MnFe5PdNi3 in P4mm was studied in r²SCAN, where its electronic DOS in a window of about ±0.4 eV centered on the Fermi energy equals 0.657 states/eV per atom, its spin polarization around the Fermi energy equals -54.47 % and its largest single-site spin moment (m_max) equals 3.575 μB.
a (001)-oriented Au5Cu4Ga2 surface in C2/m (thickness t = 9.6 Å) was studied in HSE06 (remark: doubtful: it includes the strain energy of another functional's geometry), where its surface energy σ equals 0.92 J m⁻².
Within AM05, neutral Xe at an interstitial site (Xe_i) in As2CdGeRb in P-1 (40 atoms per supercell) is found to have a computed maximum bandgap in the neighbourhood of the Fermi energy of 0.693 eV and a computed ε(lowest unoccupied) − ε(highest occupied) of 0.693 eV.
Within r²SCAN, neutral H at an interstitial site (H_i) in AsFr3 in P6_3/mmc (24 atoms per supercell) (remark: doubtful) is found to have an electronic DOS in a window of about ±0.4 eV centered on the Fermi energy of 0.944 states/eV per atom.
a (010)-oriented HfN4TiZr2 surface in C2/m (thickness t = 4.7 Å) was studied in r2SCAN+D3(BJ), where its electronic DOS in a window of about ±0.2 eV centered on the Fermi energy equals 0.596 states/eV per atom.
Within r²SCAN, Y4AsP2Sb in Cmmm is found to have a theoretical density of 5.078 g/cc, an average nearest-neighbor distance of 2.897 Å, a lattice parameter along the a axis of 8.295 Å, a cell length b of 11.72 Å, a c lattice constant of 4.133 Å and a mean nearest-neighbour (NN) distance of arsenic for a coordination number of 6 of 2.866 Å.
Within r²SCAN, a neutral Ba vacancy (next to 7 Ba and 1 Sr) in Ba8Sr2Ca in P-1 (33-atom cell, from the pure elements) is found to have a ΔE_f of 0.89 eV.
GeNiRh2 in Fm-3m was studied in MACE-MPA-0 (machine-learned potential) (remark: without LO-TO splitting), where its top zone-centre optical mode equals 180 1/cm.
copper(I) tetrachloroaluminate (CuAlCl4) in I-4 was studied in r2SCAN0, where its computed maximum bandgap in the neighbourhood of the Fermi energy equals 5.719 eV and its computed ε(lowest unoccupied) − ε(highest occupied) equals 5.719 eV. In experiments on CuAlCl4 (P-42c), the optical gap is 4.3 eV (powder, diffuse reflectance edge).
Zn substituting for Ga in GaAlTe2 in P-6m2 (1 in 8) was studied in r2SCAN+D3(BJ) (remark: doubtful: the moment doesn't fit the electron count, so bands are partly filled on this k-mesh), where its computed maximum bandgap in the neighbourhood of the Fermi energy equals 0.528 eV and its computed ε(lowest unoccupied) − ε(highest occupied) equals 0.000 eV.
A neutral Cd vacancy defect (VCd) in Cd2SSe in I4_1/amd (32-atom supercell, referenced to the pure elements) was studied in r²SCAN, where its ΔE_f equals 2.88 eV.
a (001)-oriented Mo2Nb3W surface in Imma (thickness t = 6.8 Å) was studied in HSE06 (remark: doubtful: it includes the strain energy of another functional's geometry), where its surface energy σ equals 3.10 J m⁻².
Within BEEF-vdW, neutral C at an interstitial site (C_i) in CuIr3 in C2/m (36 atoms per supercell) is found to have an electronic DOS in a window of about ±0.4 eV centered on the Fermi energy of 0.876 states/eV per atom.
A Sc-for-Hf substitution (ScHf) in Cu4Hf2Ni3 in C2/m (1/8 substitution) was studied in r²SCAN, where its electronic DOS in a window of about ±0.4 eV centered on the Fermi energy equals 0.509 states/eV per atom.
Within PBEsol+DMFT, Ag2MnPd9 in P4/mmm is found to have a max. long-lived d moment (PM state) of 4.190 μB and a largest instantaneous d-shell magnetic moment of 4.263 μB.
Hf substituting for Cu in CuCNS in P63mc (1 in 8) was studied in GGA-PBEsol, where its computed maximum bandgap in the neighbourhood of the Fermi energy equals 0.840 eV and its computed ε(lowest unoccupied) − ε(highest occupied) equals 0.067 eV. Measurements on undoped CuCNS (P63mc) find a band gap of 3.6 eV.
Within HSE06, Cd2Hg2Mg5Se10Zn in Pm (remark: doubtful) is found to have an imaginary part of the refractive index at 589 nm of 0.260.
Within HSE06, Sb substituting for Sn in L12 Pt3Sn in Pm-3m (1 in 8) is found to have an electronic DOS in a window of about ±0.4 eV centered on the Fermi energy of 0.211 states/eV per atom.
Within HSE06, a Hg-for-Zn substitution (HgZn) in wurtz-kesterite Ag2S4SiZn (1/4 substitution) (remark: doubtful: it includes the strain energy of another functional's geometry) is found to have a ΔE_sub of 1.49 eV.
HfIn2O7Si in Cm was studied in LDA (remark: doubtful), where its directionally averaged hole effective mass (harmonic mean) equals 2.610 mₑ.
Within r²SCAN, a (010)-oriented CdCu2S3SeSi surface in Cm (thickness t = 11.6 Å) is found to have a computed smallest direct gap of 1.571 eV.
Mo2SSe2Te in Cm was studied in rVV10, where its bulk modulus B_0 equals 47 GPa.
Within HSE06, a neutral Zn vacancy defect (VZn) (14-fold site) in GaPd4SnZn2 in P4/mmm (32-atom supercell, referenced to the pure elements) (remark: doubtful: it includes the strain energy of another functional's geometry) is found to have a ΔE_f of 0.92 eV.
Within r²SCAN, a Pd-for-Ru substitution (Pd_Ru) in RuV2 in I4/mmm (1/9 substitution) is found to have a lattice parameter along the a axis of 2.964 Å, a c lattice constant of 9.054 Å, an average distance from the impurity site to the 8 nearest atoms of 2.630 Å and a per-atom volume change ΔV/V_0 of 0.519 %.